First-principles data

compound, space group, system, observed, theory, remark, result
hexagonal gallium nitride, P63/mmc, starting from the P63/mmc structure, GaN (P63mc): volume 11.52 Å³/atom (diffraction), GFN1-xTB (tight binding), -, cell volume per atom 12.8 A^3/atom
rhombohedral ordered SnSe0.5Te0.5, R-3m, -, -, r2SCAN meta-GGA, -, lowest ω_opt(Γ) (< 0 if imaginary) -49.67 1/cm
orthorhombic GaAlNAs, Pmm2, -, -, PET-OMat-S (machine-learned potential), -, cell volume per atom 16.6 A^3/atom
monoclinic Mn5Se8, C2/m, -, -, DFT (PBEsol), -, formation energy from the elements -0.41 eV/atom
tetragonal ordered PbZr0.5Ti0.5O3, P4/mmm, -, -, DFT (PBE), -, hole effective mass m_h* harmonically averaged over directions 0.439 m_e
monoclinic Sc5AlN6, C2/m, -, -, SCAN, -, theoretical electronic band gap 0.54 eV
RuCo, R-3m, -, -, vdW-DF, not the ground state, density of states within about 0.2 eV of the Fermi energy 1.379 states/eV per atom; ⟨v_F⟩ 4.136 10⁵ m/s; near-E_F spin polarization -5.96 %; maximum local spin moment 0.874 μB
cubic CsKTeCl6, F-43m, under uniaxial strain of +2% in the [110] direction, -, r2SCAN meta-GGA, -, theoretical electronic band gap 2.89 eV
hexagonal WO3, P6/mmm, -, "WO3 (phase not stated): Debye temperature 380 K (1 to 55 K, calorimetric, heat capacity)", PET-OMat-S (machine-learned potential), -, elastic stiffness coefficient c44 58.13 GPa; VRH Poisson's ratio 0.232; longitudinal wave speed c_L in a polycrystal 7.175 km/s; transverse elastic wave velocity in the polycrystal 4.237 km/s; elastic Debye temperature θ_D 558.7 K
tetragonal titanium dioxide, P42/nmc, at p = 8 GPa, TiO2 (P42/mnm) at ambient pressure: volume 10.39 Å³/atom (diffraction), rigid-ion Morse (force field), doubtful: it relaxed to a cell whose proportions differ from the given one's by over 8%, cell volume per atom 10.8 A^3/atom
trigonal Pb5C4Ge, P3m1, at p = 1 GPa, -, DFT (PBEsol), -, cell volume per atom 20.4 A^3/atom
Ag2CdGeSe4, Aem2, -, -, r2SCAN meta-GGA, -, theoretical electronic band gap 0.18 eV
HfZr2N3, I4/mmm, -1.6% uniaxial strain along [001], -, DFT (PBEsol), -, theoretical electronic band gap 0.00 eV
zinc-blende scandium nitride, F-43m, -, ScN (Fm-3m): volume 10.94 Å³/atom (diffraction), PET-OMat-S+D3(BJ) (machine-learned potential), -, cell volume per atom 14.3 A^3/atom
tetragonal Na2NiCoAs2, P-4m2, -, -, PET-OMat-S (machine-learned potential), without LO-TO splitting, ω_max(Γ) 239 1/cm
orthorhombic Ga2AlNP2, Imm2, -, -, r²SCAN+rVV10, -, cell volume per atom 16.6 A^3/atom
cesium-I, -, -, -, r2SCAN meta-GGA, -, density of states within about 0.2 eV of the Fermi energy 1.178 states/eV per atom; ⟨v_F⟩ 5.826 10⁵ m/s
hexagonal boron nitride, P-6m2, +1% biaxial strain parallel to (0001), unstrained BN (F-43m): volume 5.91 Å³/atom (diffraction), GFN1-xTB (tight binding), -, cell volume per atom 9.4 A^3/atom
orthorhombic Ca3PSb, Pmm2, -0.75% biaxial strain parallel to (010), -, DFT (PBEsol), -, "strain energy per atom 0.661 meV atom⁻¹; average in-plane normal stress (+ tensile, − compressive) -0.375 GPa"
orthorhombic HfSi2O6, C222, -, -, PET-OMAD-S (machine-learned potential), -, cell volume per atom 16.9 A^3/atom
trigonal TiTaNbC3, P3m1, -, -, r2SCAN meta-GGA, -, cell volume per atom 10.9 A^3/atom
4H-silicon carbide, P63mc, -, "SiC (24-layer polytype, R3m): volume 10.37 Å³/atom (diffraction)", MEAM (force field), -, cell volume per atom 10.4 A^3/atom
trigonal ordered In0.5Al0.5N, P3m1, under uniaxial strain of +1.5% in the [0001] direction, -, MACE-MPA-0 (machine-learned potential), -, strain energy per atom 2.334 meV atom⁻¹; tension-positive uniaxial stress 3.810 GPa
trigonal ordered Cd0.5Zn0.5Te0.875Se0.125, P3m1, -, -, DFT (PBEsol), -, hole effective mass m_h* harmonically averaged over directions 0.183 m_e